MnCoPd2Ni2 [#10], ε_[010] = -1.5%, uniaxial by PET-OMat-S (machine-learned potential) → mean atomic volume 12.8 Å³/atom
γ-Nb4N3 [#139] by CHGNet 0.3.0 (machine-learned potential) → mean atomic volume 12.2 Å³/atom
Cu3AsSe4 [#38] by r2SCAN meta-GGA → mean atomic volume 21.7 Å³/atom
BaLaPd2As2 [#164] by PET-OMat-S (machine-learned potential) → mean atomic volume 24.8 Å³/atom
ScV2In4 [I4/mmm], at 8 GPa by TM → mean atomic volume 18.0 Å³/atom
In2Ga4Te5Se [#8] by HSE06+D3 → mean atomic volume 31.7 Å³/atom
In5AsAlP7 [#160], under biaxial strain of -2% in the (0001) plane by GGA-PBEsol → mean atomic volume 23.5 Å³/atom
BaPbPCl [#160] by PET-MAD-S 1.6 (machine-learned potential) → mean atomic volume 32.9 Å³/atom
AgC2N3 [#62] by SevenNet-l3i5 (machine-learned potential) (remark: doubtful: it relaxed to a cell whose proportions differ from the given one's by over 8%) → mean atomic volume 18.1 Å³/atom [measured: volume = 14.53 Å³/atom (diffraction)]
MoCr3Al2C2 [P3m1], -0.5% biaxial strain in the (10-10) plane by r2SCAN meta-GGA → mean atomic volume 11.4 Å³/atom
C3H12GaN [#160], 4 GPa by r²SCAN+D3(BJ) → mean atomic volume 7.4 Å³/atom [measured: C3H12GaN (R3m) at ambient pressure: volume = 9.78 Å³/atom (150 K, diffraction)]
MoOBr2 [#12], under biaxial strain of +3.6% in the (100) plane by DFT-LDA → mean atomic volume 20.9 Å³/atom
ZrIrCuAl [#131] by GGA-PBEsol → mean atomic volume 15.4 Å³/atom
PbCdSe2 [#122] by GGA-PBEsol → mean atomic volume 33.2 Å³/atom
Rb2TlLuCl6 [#123] by PET-OMat-S (machine-learned potential) → mean atomic volume 36.7 Å³/atom
Y2Pd3ZnSi4 [#115], under biaxial strain of +2% in the (001) plane by GGA-PBEsol → mean atomic volume 17.0 Å³/atom
InAlS2 [#62] by rev-vdW-DF2 → mean atomic volume 23.9 Å³/atom
In2Al3As3Sb2 [Imm2] by GGA-PBEsol → mean atomic volume 27.3 Å³/atom
VCo4Ge6 [#121] by r2SCAN meta-GGA → mean atomic volume 14.3 Å³/atom
In2AlTeSe2 [#8], under biaxial strain of -1% in the (001) plane by r²SCAN+D3(BJ) → mean atomic volume 29.6 Å³/atom
NiAg6 [#166] by EAM (force field) → mean atomic volume 16.8 Å³/atom
UCo3 [#166], under biaxial strain of +1.5% in the (0001) plane by GGA-PBEsol → mean atomic volume 12.9 Å³/atom
Cu2CdSnS3Se [#9] by MACE-MPA-0 (machine-learned potential) → mean atomic volume 22.7 Å³/atom
B11 TiAg [P4/nmm] by PET-MAD-S 1.6 (machine-learned potential) → mean atomic volume 17.2 Å³/atom [measured: TiAg (P4/mmm): volume = 17.17 Å³/atom (diffraction)]